DFT results

Formula	Space group	Case	Functional	Remark	Result	expt.
gadolinium monosilicide	Pnma	-	HSE06+D3	-	spin moment of Gd 7.19 μB	-
yttrium chromate(V)	I4_1/amd	-	r²SCAN+rVV10	-	cohesive energy 6.12 eV per atom	-
trichromium silicide	Pm-3n	-	PBE0	-	volume 14.5 Å³ per atom	volume 11.81 Å³/atom (diffraction)
Mg48Si34O85(OH)62	Pm	-	HSE06	-	lattice constant a 7.353 Å; lattice constant b 9.246 Å; lattice constant c 43.467 Å; cell angle β 91.29 degrees	-
cerussite (lead carbonate)	Pnma	-	revPBE+D3	D3 may have made this false	volume 14.3 Å³ per atom	volume 13.54 Å³/atom (diffraction)
cubic silicon pyrophosphate	Pa-3	-	r²SCAN+rVV10	the highest of several	LO phonon at Γ 1350 cm⁻¹	-
wurtzite beryllium oxide	P6_3mc	using the r²SCAN-relaxed structure	HSE06	-	computed least direct gap 9.58 eV	band gap 10.2 eV (bromellite)
olivine-type Mg2GeSe4	-	using the r²SCAN-relaxed structure	G0W0 from HSE06	-	computed band gap 3.20 eV	band gap 2.02 eV (orthorhombic, single crystal)